Within DFT-r2SCAN, CsRbGe2Br6 in Pm is found to have an average electron effective mass of 0.63 m_e.
CsRbMnHgF$_{6}$ in P4/nmm, #129 was studied in LDA+U, where its net magnetization equals 0.3 μB/atom.
BaS2 in I4/mmm was studied in PBE+D3, where its directionally averaged hole effective mass (harmonic mean) equals 1.267 m_e.
MgBi$_{2}$TiS$_{6}$ in R3, #146 was studied in AM05 (remark: doubtful: it includes the strain energy of another functional's geometry), where its formation energy per atom equals -0.8 eV atom⁻¹.
CsPbBr$_{2}$I in P4/mmm, #123 (biaxially strained by +1.6% in the (100) plane, cell otherwise fixed) was studied in DFT (LDA), where its computed min. direct gap equals 1.298 eV.
CoPtCu2 in P2/m was studied in MACE-MPA-0 (machine-learned potential), where its shear modulus (VRH average) equals 70.21 GPa, its Hill-averaged Young's modulus equals 185.7 GPa, its isotropic Poisson ratio (VRH) equals 0.323, its longitudinal wave speed c$_{L}$ in a polycrystal equals 4.668 km s⁻¹, its polycrystalline shear wave velocity equals 2.388 km s⁻¹ and its Debye temperature from elastic constants equals 340.1 K.
Within PBE+D3(BJ), In$_{6}$AlAs$_{4}$Sb$_{3}$ in Imm2, #44 (-0.5% biaxial strain parallel to (001)) is found to have a mean atomic volume of 30 Å3/atom.
Within DFT-PBE, HfTaNbN$_{3}$ in P3m1, #156 (remark: doubtful: the pseudopotential, basis or grid may have caused an error) is found to have a formation energy per atom of -1.2 eV atom⁻¹.
K$_{2}$TaVO$_{6}$ in P4/mmm, #123 (lattice fixed to that of K$_{2}$TaNbO$_{6}$) was studied in DFT-r2SCAN (remark: without LO-TO splitting), where its highest phonon wavenumber at q = 0 (without LO–TO splitting) equals 668 cm⁻¹.
Within DFT (LDA), ordered NiSe$_{0.25}$Te$_{0.75}$ in P4mm, #99 is found to have a min. optical phonon freq. at Γ (imag. as negative) of 36.47 cm⁻¹.
Within MACE-MPA-0 (machine-learned potential), CaTiO2Se in P3m1 (remark: without LO-TO splitting) is found to have a highest phonon wavenumber at q = 0 (without LO–TO splitting) of 546 cm⁻¹.
As measured, VS (phase not stated) has a density of 4.89 g/cm³ (specific gravity). Within DFT-PBEsol, VS in Cmcm, #63 is found to have a crystallographic density D$_{x}$ of 5.388 g/cm³, an average nearest-neighbor distance of 2.354 Å, a unit-cell parameter a of 3.124 Å, a unit cell dimension b of 5.403 Å, a lattice parameter c of 6.061 Å and a ⟨d$_{NN}$⟩ (S site, 6-fold coordination) of 2.355 Å.
MgZnSiO$_{4}$ in Imma, #74 (+2.4% [010] uniaxial strain, lateral dimensions fixed) was studied in DFT-r2SCAN, where its computed min. direct gap equals 3.688 eV.
AuCu$_{2}$I$_{3}$ in P3m1, #156 (uniaxial strain ε = -1.2% along [11$\bar{2}$0]) was studied in GLLB-SC, where its average electron effective mass equals 0.14 m_e.
Experimentally, LaAlO3 (rhombohedral perovskite, R-3c) has a density of 6.51 g/cm³. Within DFT-PBE, LaAlO3 in I4/mcm is found to have a crystallographic density D$_{x}$ of 6.381 g/cm³, an average nearest-neighbor distance of 2.042 Å, a unit-cell parameter a of 5.387 Å, a lattice parameter c of 7.672 Å and a ⟨d$_{NN}$⟩ (La site, 4-fold coordination) of 2.533 Å.
Within PET-OMat-S (machine-learned potential), NaLaAsI in P4/mmm, #123 is found to have a formation energy per atom of -1.3 eV atom⁻¹.
In the lab, PbZrO3 (Pm-3m) shows a = 4.16 Å (cubic perovskite, paraelectric, 523 K) and a density of 7.9826 g/cm³ (cubic perovskite, 520 K, X-ray density from lattice constant). cubic PbZrO$_{3}$ in Pm$\bar{3}$m, #221 was studied in DFT-r2SCAN, where its unit-cell parameter a equals 4.160 Å, its crystallographic density D$_{x}$ equals 7.993 g/cm³ and its average nearest-neighbor distance equals 2.252 Å.
A sheet of NiBr$_{2}$ was studied in PW91+U, where its net magnetization equals 0.7 μB/atom.
Cs$_{2}$Mn$_{6}$O$_{7}$ in P4$_{2}$/mnm, #136 was studied in DFT-r2SCAN, where its largest single-site spin moment (m$_{max}$) equals 4.470 μB.
When SrCu5 (P6/mmm) is measured, the volume is 16.21 Å³/atom (diffraction). Within DFT-r2SCAN, CaCu5-type SrCu$_{5}$ in P6/mmm, #191 is found to have a mean atomic volume of 16 Å3/atom.
Within PBE+D3(BJ), WMoS2Se2 in P-6m2 (-0.5% biaxial strain in the (0001) plane) (remark: doubtful) is found to have a static ε$_{r}$ of 13.
Within PET-OMat-S (machine-learned potential), ordered AlSb$_{0.5}$As$_{0.5}$ in P$\bar{4}$m2, #115 is found to have a shear modulus (VRH average) of 32.65 GPa, a Hill-averaged Young's modulus of 82.19 GPa, a stiffness matrix element C11 of 105.6 GPa, a stiffness matrix element C12 of 23.36 GPa, a stiffness matrix element C13 of 42.21 GPa and a stiffness matrix element C33 of 84.26 GPa.
As measured, PbS (NaCl type, Fm-3m) at ambient pressure has a band gap of 0.42 eV. Within DFT (LDA), B1 PbS (at p = 1.5 GPa) is found to have a computed band-gap energy of 0.0 eV.
Within HSE03, cubic GeTe (remark: doubtful: the step to a band edge, which was taken from another method's bands, may not hold here) is found to have a computed min. direct gap of 0.288 eV.
Na2Li2SSe in R3m was studied in HSE06@PBE, where its computed band-gap energy equals 3.6 eV.
Cs2PdAuF6 in Fm-3m was studied in DFT-PBEsol (remark: doubtful: it includes the strain energy of another functional's geometry), where its formation energy per atom equals -2.0 eV atom⁻¹.
BiSb in R3m, #160 (+4.5% biaxial strain parallel to (11$\bar{2}$0)) was studied in PBE0, where its computed band-gap energy equals 0.0 eV.
AgBiO$_{2}$ in R$\bar{3}$m, #166 was studied in PBE+D3(BJ) (remark: without LO-TO splitting), where its highest phonon wavenumber at q = 0 (without LO–TO splitting) equals 539 cm⁻¹.
Within DFT-r2SCAN, W$_{2}$Mo$_{2}$BP in P2$_{1}$, #4 (+1.5% [100] uniaxial strain, lateral dimensions fixed) is found to have an average nearest-neighbor distance of 2.290 Å, a shortest W–neighbor distance in the first coordination shell of 2.256 Å and a maximum distance from W to its first-shell neighbors of 2.442 Å.
Within PET-OMAD-S (machine-learned potential), Sc3In2N5 in I4/mmm is found to have a stiffness matrix element C44 of 120.3 GPa, an isotropic Poisson ratio (VRH) of 0.236, a longitudinal wave speed c$_{L}$ in a polycrystal of 7.510 km s⁻¹, a polycrystalline shear wave velocity of 4.417 km s⁻¹ and a Debye temperature from elastic constants of 641.1 K.
CaTaNbO$_{6}$ in F$\bar{4}$3m, #216 was studied in DFT-PBEsol, where its computed min. direct gap equals 1.753 eV.
Sn$_{5}$Cu$_{3}$O$_{8}$ in P4mm, #99 (biaxially strained by -2.25% in the (001) plane, cell otherwise fixed) was studied in DFT-PBEsol, where its near-Fermi-level density of states (DOS, window half-width ≈ 0.4 eV) equals 0.265 states/eV per atom.